compound, space group, system, theory, remark, theoretical smallest direct gap [eV], experimental value
TlInZr2O6, "Amm2, orthorhombic", -, DFT-PBE, -, 1.698, -
Ag2PbSnSe4, I-4, -, PBE+D3, -, 1.065, -
ZrO2, P42/nmc, +1% uniaxial strain along [110], PBE0@PBE, -, 6.822, "ZrO2 (tetragonal, P42/nmc): smallest direct gap 5.87 eV (film, nanostructure, 5 nm layers in Al2O3 nanolaminate, Al2O3 absorption subtracted, optical transmission and reflection)"
tetragonal PbTiO3, "P4mm, tetragonal", +0.8% uniaxial deformation along [110], optB88-vdW, -, 2.059, -
WMoS3Se, Cm, +4.5% shear strain between [001] and [010], PBE0@PBE, -, 2.846, -
beta-GaN, -, +2% isotropic strain within the (110) plane, HSE06@PBE, -, 2.646, "unstrained GaN (zincblende, F-43m): band gap 3.3 eV (direct)"
MgS, P63mc, -, HSE06@PBE, -, 4.362, -
Hf3SnO8, C2/m, on the lattice of Ge3SnO8, WC, "doubtful: a control may not isolate what it is meant to, or may not be quite as described", 3.693, -
BaTiO3, "Amm2, orthorhombic", +3% uniaxial deformation along [010], DFT-PBEsol, -, 2.825, "unstrained BaTiO3 (tetragonal, P4mm): smallest direct gap 3.13 eV (single crystal, 298 K, from k^2 extrapolation, optical absorption edge)"
Mg2Zn3O5, "Cm, monoclinic", +1.5% uniaxial deformation along [100], HSE06@PBE, -, 3.450, "Zn0.6Mg0.4O (alloy, wurtzite, P63mc): optical gap 4.35 eV (film, 298 K, approximate, excitonic absorption edge, barrier layers, optical transmittance)"
cinnabar-type HgSe, -, -1% isotropic strain within the (0001) plane, PBE0@PBE, -, 1.672, unstrained HgSe (F-43m): band gap 0.0 eV (zero-gap material)
ZrTiO4, P21/m, -, DFT-HSE06, -, 4.506, "ZrTiO4 (alloy, Pbcn): band gap 3.65 eV (diffuse reflectance at room temperature)"
LiBiI4, "Imma, orthorhombic", +1% isotropic strain within the (001) plane, PBE+D3(BJ), -, 1.785, -
zinc-blende CdTe, F-43m, -, GW (G0W0 from PBEsol), -, 1.383, "band gap 1.49 eV (zincblende, 298 K, direct)"
YSc2GaN4, "I4/mmm, tetragonal", -, DFT-PBE, -, 0.500, -
ZrSi3O8, "R3m, rhombohedral", at p = 1.5 GPa, rVV10, -, 4.080, -